Simulation summary

Within SCAN, calcite-type vanadium(III) borate in R-3c is found to have a total magnetic moment per atom of 0.40 Bohr magnetons per atom. Measurements on it find a saturation moment per atom of 0.362 μB (single crystal, static magnetisation).
Bi4Si3O12 in I-43d was studied in r²SCAN+rVV10, where its bulk modulus B0 equals 73 GPa.
TiBr4 in Pa-3 was studied in optB88-vdW, where its enthalpy of formation equals -1.22 eV per atom. Measurements on it find a formation enthalpy of -616.7 kJ/mol (298 K).
Within BEEF-vdW, CsBiGeS4 in P2_1/c is found to have a V/N of 31.5 Å³ per atom. In the lab, it shows a volume of 28.72 Å³/atom (153 K, diffraction).
Within rev-vdW-DF2, rock-salt lanthanum monotelluride is found to have a V/N of 33.5 Å³ per atom. In experiments on LaTe (Fm-3m), the volume is 32.91 Å³/atom (diffraction).
α-cuprous azide was studied in vdW-DF2, where its V/N equals 16.0 Å³ per atom.
dreyerite (bismuth vanadium tetraoxide) was studied in DFT-HSE06, where its c33 equals 297 GPa, its c44 equals 39.4 GPa and its c66 equals 11.4 GPa.
ZrIrSn in P-62c was studied in r²SCAN0, where its a equals 7.303 angstrom and its lattice parameter c equals 7.354 angstrom. In the lab, it shows a = 7.321, c = 7.322 Å (single crystal, single-crystal X-ray diffraction).
beta-iron monoselenide in P4/nmm was studied in MS2, where its V/N equals 21.5 Å³ per atom. Experiment gives FeSe (P4/nmm) a volume of 19.65 Å³/atom (293 K, diffraction).
Within DFT-PBE, Cr2AlC MAX phase in P63/mmc is found to have a longitudinal sound velocity of 8.13 km s⁻¹, a vT of 4.97 km s⁻¹ and a Debye temperature TD of 732 K. As measured, Cr2AlC (P63/mmc) has a longitudinal speed of sound of 7550 m/s (211 MAX phase), a transverse speed of sound of 4.45 km/s (polycrystal, ultrasonic speeds of sound) and a Debye temperature of 673 K (211 MAX phase, calorimetric).
half-Heusler HfCoSb was studied in vdW-DF3-opt2, where its bulk modulus B0 equals 149 GPa.
BeAlSiO4(OH) in P21/c (on the r2SCAN+rVV10 structure) was studied in DFT-r2SCAN, where its ε_inf equals 2.74.
Within HSEsol, Heusler Rh2MnSn is found to have a total magnetic moment per atom of 1.28 Bohr magnetons per atom. Measurements on it find a saturation moment per atom of 0.775 μB (L21, spontaneous magnetisation at 4.2 or 5 K).
rhombohedral cesium trichlorogermanate in R3m (on the r2SCAN+rVV10 structure) was studied in HISS, where its calculated bandgap energy equals 2.77 eV.
hP12-tungsten diboride was studied in PBE+D3, where its aggregate shear modulus equals 237 GPa, its polycrystalline elastic modulus E equals 576 GPa, its orientation-averaged Poisson's ratio equals 0.216, its c11 equals 620 GPa, its c12 equals 153 GPa and its c13 equals 199 GPa.
ErPO4 in I41/amd was studied in vdW-DF3-opt2, where its V/N equals 11.7 Å³ per atom. Measurements on it find a volume of 11.73 Å³/atom (diffraction).
Within MS2, TiNiSb in F-43m is found to have an a of 5.889 angstrom. Measurements on it find a = 5.878 Å (diffraction).
Within DFT-r2SCAN, CsGdCdSe3 in Cmcm is found to have an a of 4.314 angstrom, a b of 16.110 angstrom and a lattice parameter c of 11.242 angstrom. In experiments on it, a = 4.278, b = 15.832, c = 11.155 Å (153 K, diffraction, on the paper's own axes).
perovskite KCuF3 in I4/mcm was studied in PBE0, where its calculated minimum vertical gap between the valence and conduction bands equals 5.41 eV.
Within r²SCAN+rVV10, delafossite palladium cobalt oxide is found to have an a of 2.814 angstrom and a lattice parameter c of 17.720 angstrom. Measurements on it find a = 2.83, c = 17.743 Å (delafossite).
cobalt triantimonide in Im-3 was studied in HSE06+D3, where its bulk modulus B0 equals 108 GPa. Experiment gives it a bulk modulus of 84 GPa (skutterudite).
Within RPBE, tetraboron carbide in Cm is found to have a static dielectric constant ε0 of 8.2. When B4C (rhombohedral, R-3m) is measured, the static permittivity is 10.
Within r²SCAN+D3, potassium tetrahydridoborate in P4_2/nmc is found to have a calculated minimum vertical gap between the valence and conduction bands of 6.53 eV.
A15 trichromium silicide was studied in HSE06+D3, where its bulk modulus B0 equals 110 GPa.
Within optB86b-vdW, BaMnF4 in Cmc21 is found to have an enthalpy of formation of -3.25 eV per atom.
Within revPBE, scheelite-type strontium molybdate(VI) in I4_1/a is found to have an enthalpy of formation of -2.45 eV per atom. In the lab, it shows a formation enthalpy of -1561.1 kJ/mol (298 K).
filled skutterudite LaRu4P12 was studied in revPBE, where its V/N equals 15.8 Å³ per atom.
α-tetraphosphorus trisulfide in Pnma was studied in PBE+D3, where its V/N equals 23.1 Å³ per atom. Experimentally, it has a volume of 24.29 Å³/atom (diffraction).
Ba4Au3Ge20 in Pm-3n was studied in B3LYP, where its a equals 11.065 angstrom. As measured, it has a = 10.799 Å (diffraction).
filled skutterudite LaOs4Sb12 was studied in vdW-DF2, where its longitudinal sound velocity equals 3.89 km s⁻¹, its vT equals 2.24 km s⁻¹ and its Debye temperature TD equals 245 K. In experiments on it, the Debye temperature is 270 K (single crystal, calorimetric, relaxation calorimetry).
γ-titanium monoaluminide in P4/mmm was studied in AM05, where its c33 equals 176 GPa, its c44 equals 124 GPa and its c66 equals 40.5 GPa.
Within HSE06+D3, HfAu2 in I4/mmm is found to have a V/N of 17.6 Å³ per atom.